Calculated properties

Q: What does SCAN give for a neutral N vacancy in Al4NP2As (space group Pmm2) (32-atom cell, from the pure elements) (remark: doubtful: it includes the strain energy of another functional's geometry)?
A: The formation energy is 3.60 eV.

Q: What does r²SCAN give for a Bi-for-Si substitution (BiSi) in palladium silicide (space group Fm-3m, cubic) (1 in 8)?
A: The density of states within about 0.4 eV of the Fermi level is 0.499 states/eV per atom.

Task: estimate the GGA-PBEsol result for ordered K0.5Na1.5O (space group Imma, orthorhombic).
Answer: formation energy -1.12 eV/atom

Q: What does GFN1-xTB (tight binding) give for the neutral Si vacancy (VSi) (site 1 of 7) in Si13C (space group Imm2, orthorhombic) (28-atom cell)?
A: The calculated gap between filled and empty levels is 0.000 eV.

Task: estimate the r2SCAN+D3(BJ) result for a two-dimensional (2D) nanosheet of Te2As2S (space group P-1, triclinic) (2 layers).
Answer: mean distance to the nearest neighbour 2.435 Å, height between the outermost atoms 13.16 Å and mean spacing of the layers 7.525 Å

Q: What does MACE-MPA-0 (machine-learned potential) give for Mo6CuPt (space group Pm-3, cubic)?
A: The shear modulus (Hill average) is 81.59 GPa, the Young's modulus (Hill average) is 224.2 GPa, the highest zone-centre vibration of the computed cell is 180.9 cm⁻¹, the energy of mixing from Mo3Pt and Mo3Cu in the Pm-3n structure is 15.90 meV/atom, the Poisson's ratio (Hill average) is 0.374 and the longitudinal speed of sound in a polycrystal is 6.010 km/s.

Q: What does r2SCAN+D4 give for AgZn4 (space group C2/m, monoclinic)?
A: The volume is 14.5 Å³/atom.

Task: estimate the vdW-DF-C09 result for SrAg5In (space group I-4m2, tetragonal).
Answer: calculated band gap 0.00 eV

Q: What does TASK give for a Te-for-P substitution (TeP) in Sc2HfP2 (space group P4/mbm, tetragonal) (1 in 16)?
A: The density of states within about 0.4 eV of the Fermi level is 0.597 states/eV per atom.

Q: What does r2SCAN+rVV10 give for zinc metasilicate (space group Pnma, orthorhombic)?
A: The formation energy is -2.34 eV/atom.
Experimentally, ZnSiO3 (phase not stated) has a formation enthalpy of -1260 kJ/mol (298 K).

Task: estimate the RPA@r2SCAN result for Na3MoO3F3 (space group R3) (remark: doubtful: it includes the strain energy of another functional's geometry).
Answer: formation energy -2.56 eV/atom

Q: What does GGA-PBEsol give for Ir2MnTe6 (space group C2/m, monoclinic)?
A: The magnetic moment is 0.20 μB/atom.

Task: estimate the DD-RSH-CAM result for a W-for-Ga substitution (WGa) in zincblende gallium arsenide (space group F-43m, cubic) (1 in 16).
Answer: calculated widest gap near the Fermi level 0.619 eV, calculated gap between filled and empty levels 0.000 eV, net spin moment of the cell 1 μB and largest spin moment on one atom 0.833 μB
When undoped GaAs (zincblende, F-43m) is measured, the band gap is 1.42 eV (297 K, earlier measurement quoted from literature).

Q: What does PET-OMat-S (machine-learned potential) give for Ti2RuAu (space group P4/mmm, tetragonal) (remark: without LO-TO splitting)?
A: The highest zone-center phonon is 300 cm-1.

Task: estimate the GGA-PBEsol result for a (001)-cut slab of Mg5In2Sn2 (about 12 Å thick (on the ordered crystal's own axes), with Al for the outermost In).
Answer: calculated band gap 0.00 eV

Task: estimate the GGA-PBEsol result for a (10-10)-cut slab of YNb2B6 (about 14 Å thick ({11-20} on the underlying hexagonal axes)).
Answer: work function 5.04 eV

Task: estimate the r²SCAN result for Cs2BiF6 (space group P-3m1, trigonal).
Answer: calculated band gap 0.00 eV

Q: What does WC give for HfAuCuIn(110) (space group F-43m, cubic) (9.2 Å film)?
A: The density of states within about 0.2 eV of the Fermi level is 0.478 states/eV per atom.

Q: What does rev-vdW-DF2 give for a two-dimensional (2D) nanosheet of NbWTe4 (space group Cm, monoclinic) (1 layer)?
A: The density of states within about 0.2 eV of the Fermi level is 0.713 states/eV per atom.

Task: estimate the HSE06 result for YbPdIr (space group Imma, orthorhombic).
Answer: density of states within about 0.4 eV of the Fermi level 0.323 states/eV per atom

Q: What does HSE06 give for Ta2NbWC4(110) (space group P4mm, tetragonal) (4.4 Å film)?
A: The density of states within about 0.2 eV of the Fermi level is 0.318 states/eV per atom.

Q: What does HISS give for Hf6NO(10-10) (space group R-3, rhombohedral) (8.0 Å film)?
A: The work function is 3.25 eV.

Q: What does r2SCAN+D3(BJ) give for BaSrMgIn(110) (space group F-43m, cubic) (8.8 Å film) (remark: doubtful)?
A: The density of states within about 0.2 eV of the Fermi level is 0.875 states/eV per atom.

Task: estimate the r2SCAN+rVV10 result for the (010) surface of BiVO4 (space group Pbcn) (11.9 Å film).
Answer: electron affinity 4.84 eV

Q: What does vdW-DF2 give for a neutral Cs interstitial (Cs_i) in cesium tin(IV) chloride (space group P-3m1, trigonal) (27-atom cell, from the pure elements) (remark: doubtful: it includes the strain energy of another functional's geometry)?
A: The formation energy is -1.52 eV.

Q: What does HSE06 give for CaNi4Sn2(101) (space group I4/mcm, tetragonal) (13.6 Å film)?
A: The work function is 3.90 eV.

Q: What does r2SCAN+SOC give for W4Rh5Zn (space group P4/mmm, tetragonal) (remark: doubtful: it includes the strain energy of another functional's geometry)?
A: The formation energy is -0.22 eV/atom.

Task: estimate the r²SCAN result for a neutral H interstitial defect (H_i) in Ba6PdN (space group C2/m, monoclinic) (32-atom cell).
Answer: largest shift of a host atom 0.224 Å

Task: estimate the GGA-PBEsol result for the neutral Fe vacancy (VFe) (site 4 of 4) in Fe15Ni (space group Pm-3m, cubic) (32-atom cell) (remark: doubtful).
Answer: net spin moment of the cell 66.1 μB

Q: What does r2SCAN+D3(BJ)-ATM give for the neutral Al vacancy (VAl) in Ti2Cu3Al (space group P63/mmc, hexagonal) (36-atom cell) (remark: doubtful)?
A: The net spin moment of the cell is 18.9 μB.

Q: What does rMS-RPBEl give for Bi substituting for Sn (site 1 of 3) in Sn3PtS5Te3 (space group Cm) (1 in 6)?
A: The density of states within about 0.4 eV of the Fermi level is 0.269 states/eV per atom.

Q: What does LDA give for Ag2AsS3(010) (space group Imm2, orthorhombic) (11.4 Å film)?
A: The work function is 5.67 eV.